Simulation summary

LDA run on InRh3Mg2 (space group P4/mmm, #123) (remark: doubtful: it includes the strain energy of another functional's geometry) finished: ΔH_f = -0.46 eV per atom
HSE run on ordered Hf0.6Ti0.4C (space group C2/m, #12), Nb_{Ti}, 1 in 6 (remark: doubtful: it includes the strain energy of another functional's geometry) finished: ΔE_sub = 0.01 eV
rev-vdW-DF2+SOC run on AlMnTe4 (space group P2/m, #10), freestanding sheet, 1 layer (remark: doubtful) finished: density of states N(E) averaged over approximately E_F ± 0.2 eV = 0.406 states/eV per atom
r²SCAN run on La2Sb (space group P4/nmm, #129) finished: average volume per atom = 33.5 Å³ per atom [experiment: La2Sb (I4/mmm): volume = 32.32 Å³/atom (diffraction)]